DFT results

Sn2CuAu (P3m1, no. 156)
functional: LAK
electronic DOS in a window of about ±0.4 eV centered on the Fermi energy: 0.339 states/eV per atom

C15 YIr2 (Fd-3m), neutral Ir-on-Y antisite, 24-atom cell
functional: DFT-LDA
electronic DOS in a window of about ±0.4 eV centered on the Fermi energy: 0.882 states/eV per atom

ZrTa2Nb3N6 (Amm2), O substituting for N (next to 3 Nb, 2 Ta and 1 Zr), 16.7% O
functional: PW91
electronic DOS in a window of about ±0.4 eV centered on the Fermi energy: 0.234 states/eV per atom

RuSrO3 (Cmcm, no. 63)
functional: r2SCAN meta-GGA
electronic DOS in a window of about ±0.4 eV centered on the Fermi energy: 0.587 states/eV per atom

SnSi3Ge4 (P3m1, no. 156), bismuth dopant on a germanium site (site 3 of 4), 1 out of 16
functional: AM05
electronic DOS in a window of about ±0.4 eV centered on the Fermi energy: 0.131 states/eV per atom

Zn17Lu2 (R-3m, no. 166)
functional: DFT (PBEsol)
electronic DOS in a window of about ±0.4 eV centered on the Fermi energy: 0.226 states/eV per atom

Ag3Zn (Imm2, no. 44)
functional: PBE+D3(BJ)
electronic DOS in a window of about ±0.4 eV centered on the Fermi energy: 0.254 states/eV per atom

CuMnSb (I-4m2)
functional: DFT-LDA
electronic DOS in a window of about ±0.4 eV centered on the Fermi energy: 0.481 states/eV per atom
maximum spin magnetic moment on a single atom: 3.978 μB
lab value: CuMnSb (cubic half-Heusler, F-43m): ordered moment 3.95 μB (for Mn)